Relaxed structures from a DFT study of AlSb (F-43m) with Cd on 3.12% of the Al sites (5.4×10²⁰ cm⁻³); periodic array of neutral dopants, at the undoped r2SCAN+rVV10 lattice

They can include metastable forms, forms that only their symmetry keeps from distorting, and reference structures, such as a clean host or a free molecule. Many lattices were held, and may come from another functional.

A doped cell (31 Al, 1 Cd and 32 Sb atoms), relaxed in r2SCAN on the undoped crystal's lattice:
64
Lattice="12.3163 0 0 0 12.3163 0 0 0 12.3163" pbc="T T T"
Cd 0 0 0
Al 6.158 0 0
Al 3.089 3.089 0.018
Al 0 6.158 0
Al 6.158 6.158 0
Al 9.227 9.227 0.018
Sb 7.705 1.538 1.538
Sb 4.631 4.631 1.544
Sb 10.779 4.612 1.538
Sb 1.538 7.705 1.538
Sb 7.685 7.685 1.544
Sb 4.612 10.779 1.538
Sb 1.594 1.594 1.594
Sb 10.722 10.722 1.594
Al 3.089 0.018 3.089
Al 0.018 3.089 3.089
Al 6.162 3.076 3.076
Al 3.076 6.162 3.076
Al 9.24 6.155 3.076
Al 6.155 9.24 3.076
Al 12.299 9.227 3.089
Al 9.227 12.299 3.089
Sb 4.631 1.544 4.631
Sb 10.779 1.538 4.612
Sb 1.544 4.631 4.631
Sb 7.698 4.618 4.618
Sb 4.618 7.698 4.618
Sb 10.772 7.685 4.631
Sb 1.538 10.779 4.612
Sb 7.685 10.772 4.631
Al 0 0 6.158
Al 6.158 0 6.158
Al 3.076 3.076 6.162
Al 9.24 3.076 6.155
Al 0 6.158 6.158
Al 6.158 6.158 6.158
Al 3.076 9.24 6.155
Al 9.24 9.24 6.162
Sb 1.538 1.538 7.705
Sb 7.685 1.544 7.685
Sb 4.618 4.618 7.698
Sb 10.772 4.631 7.685
Sb 1.544 7.685 7.685
Sb 7.698 7.698 7.698
Sb 4.631 10.772 7.685
Sb 10.779 10.779 7.705
Al 9.227 0.018 9.227
Al 6.155 3.076 9.24
Al 12.299 3.089 9.227
Al 3.076 6.155 9.24
Al 9.24 6.162 9.24
Al 0.018 9.227 9.227
Al 6.162 9.24 9.24
Al 3.089 12.299 9.227
Sb 10.722 1.594 10.722
Sb 1.594 10.722 10.722
Sb 4.612 1.538 10.779
Sb 1.538 4.612 10.779
Sb 7.685 4.631 10.772
Sb 4.631 7.685 10.772
Sb 10.779 7.705 10.779
Sb 7.705 10.779 10.779
Al 9.227 3.089 12.299
Al 3.089 9.227 12.299
